C14 KAu2: calculated and measured properties

### Volume
| source | value | notes |
|---|---|---|
| LDA | 21.16 Å³/atom | calculated |
| measured | 22.34 Å³/atom | diffraction |